CoB [Pnma]; HSE06; volume: 7.4 Å³ per atom [experiment: volume 7.86 Å³/atom (diffraction)]
A-La₂O₃; vdW-DF-cx; bulk modulus: 123 GPa [experiment: bulk modulus 113 GPa (powder, high-pressure equation of state)]
Cr23C6 [Fm-3m]; rev-vdW-DF2; formation energy: -0.11 eV per atom [experiment: formation enthalpy -0.117 eV/atom (298 K)]
(NH₄)₆Sb₄(SO₄)₃F₁₂ [P3]; PBEsol; lattice constant a: 17.199 Å; lattice constant c: 7.480 Å [experiment: a = 17.104, c = 7.543 Å (trigonal, single crystal, 298 K, X-ray diffraction)]
cadmium thiogallate (CdGa₂S₄), on the r2SCAN structure; G0W0 from HSE06; calculated least direct gap: 3.93 eV [experiment: smallest direct gap 3.44 eV (direct, optical absorption)]
NH₄Cl phase III; r2SCAN; lattice constant a: 3.829 Å
LaPO₄ [P2₁/c]; r2SCAN; volume: 12.9 Å³ per atom [experiment: volume 12.66 Å³/atom (diffraction)]
Rb₂AgVS₄ [Fddd], on the r2SCAN+rVV10 structure; evGW0; calculated least direct gap: 3.33 eV